HSE06+D3(BJ) run on Hf2TiSe6 in R-3, -3% (0001) biaxial strain finished: atomic volume = 21.5 Å3/atom
MS0 run on Ca2La4Sn2CN in I4/mmm finished: atomic volume = 26.4 Å3/atom
HSE06 run on PbPtWO6 in P312 finished: atomic volume = 14.2 Å3/atom
HSE06 run on LaPt2Al in R-3m finished: atomic volume = 20.8 Å3/atom
HSE06 run on Mg3Zn3Se5Te in P3m1 finished: atomic volume = 25.8 Å3/atom
PBEsol run on InYAl4 in P-3m1 finished: atomic volume = 19.6 Å3/atom
MACE-MPA-0 (machine-learned potential) run on TiTe (titanium monotelluride) in Pnma finished: atomic volume = 21.4 Å3/atom [experiment: TiTe (P63/mmc): volume 20.34 Å³/atom (diffraction)]
PET-MAD-S 1.6 (machine-learned potential) run on CsPbBr3 (cesium lead tribromide) in R-3c finished: atomic volume = 40.9 Å3/atom [experiment: CsPbBr3 (Pnma): volume 39.83 Å³/atom (diffraction)]
HISS run on ordered W0.25Mo0.75 in Immm finished: atomic volume = 15.4 Å3/atom
TM run on Sc2AsSe in P4/mmm finished: atomic volume = 20.1 Å3/atom
rVV10 run on Tl2Ga2STe3 in P3m1 finished: atomic volume = 32.7 Å3/atom
PBEsol run on CsRbCd2As2 in P-3m1 finished: atomic volume = 32.8 Å3/atom
r²SCAN+D3(BJ)-ATM run on BeZn4S3Te2 in R3m, -1% (10-10) biaxial strain finished: atomic volume = 21.5 Å3/atom
PBEsol run on Cu4Ni2Sn3Sb3 in R32, +2% (11-20) biaxial strain finished: atomic volume = 18.2 Å3/atom
r²SCAN+SOC run on Mg6IrRh2Cu3 in C2/m finished: atomic volume = 14.8 Å3/atom
optPBE-vdW run on HfSiO4 (hafnium orthosilicate) in P6_3mc finished: atomic volume = 23.4 Å3/atom [experiment: HfSiO4 (I41/amd): volume 10.73 Å³/atom (diffraction)]
r2SCAN run on MoIn in P2_1/m finished: atomic volume = 18.6 Å3/atom
HSE03 run on Hf2ZrTi6CN2 in Cm finished: atomic volume = 15.1 Å3/atom
HSE06 run on PbReF6 in R-3 finished: atomic volume = 20.4 Å3/atom
r2SCAN run on SrGa2Se2Te2 in Cccm finished: atomic volume = 30.7 Å3/atom
HSE06 run on Ca4N2BrI in R-3m finished: atomic volume = 21.6 Å3/atom
TM run on ordered ZnS0.5Se0.5 in P-4m2 finished: atomic volume = 20.8 Å3/atom
PBEsol+D3(BJ) run on Rb2SCl6 in Fm-3m, [111] axis strained uniaxially by -0.5% finished: atomic volume = 24.5 Å3/atom
PBEsol run on CaAlSnGe2 in Cm finished: atomic volume = 23.5 Å3/atom
PBEsol run on ordered Sc0.5Al0.5N in R3m, -3% (11-20) biaxial strain finished: atomic volume = 11.9 Å3/atom
LDA run on KBaSeBr in P4/mmm finished: atomic volume = 33.4 Å3/atom
PBEsol run on ordered Mg0.25Zn0.75Se in P-4m2 finished: atomic volume = 23.3 Å3/atom
PBEsol run on CaSn2Sb in P4/mmm, -3% (001) biaxial strain finished: atomic volume = 25.5 Å3/atom
PET-MAD-S 1.6 (machine-learned potential) run on Ba2SrAu in P4/mmm finished: atomic volume = 44.7 Å3/atom
r2SCAN run on Nb3TiRh2 in P4mm finished: atomic volume = 16.4 Å3/atom
LC-ωPBE+SOC run on Na2CaPbBr6 in R3 finished: atomic volume = 32.2 Å3/atom
HISS run on NaGaSSe in I2_12_12_1 finished: atomic volume = 24.4 Å3/atom